Benchmark for KH2PO4 (P21)

Volume. Experiment gives 12.29 Å³/atom (293 K, diffraction). Calculations give 12.13 Å³/atom with r2SCAN meta-GGA.